With LAK, we obtain for t-sodium tetrathioantimonate an enthalpy of formation of -0.96 eV atom⁻¹.
With r2SCAN0, we obtain for Tl6SI4 (P4/mnc, #128) (r2SCAN+rVV10 optimized structure) a theoretical electronic band gap of 2.86 eV. In the lab, it shows a band gap of 2.04 eV (direct).
Calculations on awaruite (FeNi3) with revPBE yield an isotropic modulus of rigidity of 91.8 GPa, an isotropic Young's modulus of 236 GPa, an aggregate Poisson's ratio of 0.284, a C11 of 260 GPa, a C12 of 143 GPa and a C13 of 143 GPa. Experimentally, it has a C11 of 250.8 GPa (rectangular parallelepiped resonance) and a C12 of 148 GPa (298 K).
With r2SCAN with spin-orbit coupling, we obtain for wurtzite magnesium telluride (r2SCAN+rVV10 optimized structure) a theoretical electronic band gap of 2.96 eV. In the lab, it shows a band gap of 3.49 eV (β, wurtzite, direct).
With RPBE, we obtain for LaIn3 (Pm-3m, #221) a longitudinal acoustic velocity (v_L) of 3.31 km/s, a shear wave velocity of 1.85 km/s and a θ_D of 201 K. In experiments on it, the Debye temperature is 170 K (AuCu3 type, calorimetric, fit to heat capacity over 7-300 K).
Calculations on orthoferrite YbFO with HSE06+D3 (remark: of the electrons alone, at long wavelengths) yield a n of 2.25 and an optical birefringence of 0.0421. Measurements on YbFeO3 (Pnma) find a size of the birefringence of 0.042 (orthorhombic perovskite, at 633 nm).
With r2SCAN meta-GGA, we obtain for CsCl-type YRh a spin contribution to the Rh magnetic moment of 0.00 Bohr magnetons.
Calculations on α-beryllium monoxide with MS2 yield a V/N of 6.8 Å³/atom. In experiments on BeO (P63mc), the volume is 6.90 Å³/atom (diffraction).
With SCAN, we obtain for PtTe (R-3m) a longitudinal acoustic velocity (v_L) of 2.85 km/s, a shear wave velocity of 1.54 km/s and a θ_D of 173 K.
With rev-vdW-DF2, we obtain for Na2IrO3 (C2/m) a net magnetization of 0.17 Bohr magnetons per atom.
Calculations on rock-salt KCl (Fm-3m) with vdW-DF-cx yield an isotropic modulus of rigidity of 9.72 GPa, an isotropic Young's modulus of 24.5 GPa, an aggregate Poisson's ratio of 0.259, a C11 of 42.2 GPa, a C12 of 4.3 GPa and a C13 of 4.3 GPa. Experimentally, it has a shear modulus of 9.4 GPa (sylvite, single crystal, 298 K), a Young's modulus of 24 GPa (298 K, forged single crystal), a Poisson's ratio of 0.28, a C11 of 40.3 GPa (single crystal, 300 K, adiabatic) and a C12 of 7.11 GPa (NaCl type, single crystal, 298 K, adiabatic).
With PBEsol-1/2, we obtain for SmBiW2O9 (Pnma, #62) (structure relaxed at the r²SCAN level) (remark: 4f levels left out) a theoretical minimum direct energy gap of 4.57 eV.
Calculations on CaFeSi2O6 (C2/c) with r2SCAN+D3 yield a spin contribution to the Fe magnetic moment of 3.43 Bohr magnetons.
Calculations on InF3 (indium trifluoride) (R-3c, #167) (structure relaxed at the r²SCAN level) with QSGW with the vertex yield a theoretical electronic band gap of 9.83 eV. Experimentally, InF3 (R-3c) has a band gap of 8.2 eV.
Calculations on cubic barium metatitanate with r2SCAN meta-GGA yield a bulk modulus B of 181 GPa. As measured, BaTiO3 (Pm-3m) has a bulk modulus of 200 GPa (cubic perovskite).
With r2SCAN+D4, we obtain for rock-salt PbSe (Fm-3m) a Γ-point TO mode frequency of 38.0 cm^-1. As measured, PbSe (Fm-3m) has a zone-centre TO phonon of 44 cm⁻¹ (300 K).